AgAlSSe (space group R3m), +1.5% biaxial strain in the (0001) plane by DFT (PBEsol) -> lowest optical phonon at the zone centre (negative if imaginary) 45.53 cm⁻¹
Ca3Gd2Co17Ge8 (space group Amm2) by PBE+U -> formation energy -0.24 eV per atom
lithium scandate (space group P6_3/mmc) by DFT (PBE) -> electron effective mass 0.57 electron masses
Cs4Cl3Br (space group Pmmm) by DFT (PBE) -> formation energy -2.17 eV per atom
TaNbP2 (space group Pmm2), +1.6% uniaxial strain along [010] by DFT (PBE) -> density of states within about 0.2 eV of the Fermi level 0.165 states/eV per atom, energy relative to the unstrained cell 3.705 meV/atom, uniaxial stress, positive in tension 4.570 GPa
rutile MgF2 (space group P42/mnm), started as Pnnm by PET-MAD-S 1.6 (machine-learned potential) -> energy relative to the rutile structure 0.000 meV/atom
bismuth(III) sulfide (space group R-3m) by r²SCAN+rVV10 -> calculated band gap 0.97 eV; vs experiment: Bi2S3 (phase not stated): band gap = 1.3 eV (direct, approximate)
MgZn3O4 (space group P-43m), -1.5% uniaxial strain along [001] by rigid-ion Morse (force field) -> energy relative to the unstrained cell 0.314 meV/atom, uniaxial stress, positive in tension -0.548 GPa
Ge2Sb2Se2Te3 (space group Cm), +2.4% biaxial strain in the (001) plane, other dimensions held by DFT (PBEsol) -> energy relative to the unstrained cell 10.10 meV/atom, mean in-plane stress, positive in tension 2.307 GPa
CoMgV4O8 (space group F-43m), on the lattice of CoMgCr4O8 by AM05 -> calculated band gap 0.00 eV
4H-SiC (space group P63mc), -0.8% uniaxial strain along [0001] by GFN1-xTB (tight binding) -> lowest optical phonon at the zone centre (negative if imaginary) 167.9 cm⁻¹
rock-salt HfN (space group Fm-3m), +3.6% biaxial strain in the (111) plane, other dimensions held by DFT (PBEsol) -> density of states within about 0.2 eV of the Fermi level 0.322 states/eV per atom, mean Fermi velocity 10.26 10⁵ m/s, mean in-plane stress, positive in tension 20.17 GPa
YW6P4Cl4 (space group P-1), -2.4% uniaxial strain along [010] by PET-MAD-S 1.6 (machine-learned potential) -> energy relative to the unstrained cell 5.082 meV/atom, uniaxial stress, positive in tension -3.814 GPa
TiVO4 (space group P2_1/m), -4.5% biaxial strain in the (100) plane by DFT (PBE) (remark: doubtful: the cell's symmetry or starting geometry may have kept it from a lower structure) -> volume 15.7 Å³ per atom
yttrium niobate (space group I-4m2) by HSE06@PBE -> calculated band gap 3.83 eV; vs experiment: YNbO4 (monoclinic fergusonite, C2/c): band gap = 4.56 eV (powder, 300 K, diffuse reflectance)
Mn2Sn2O7 (space group Fd-3m) by PBE+U -> largest spin moment on one atom 4.410 μB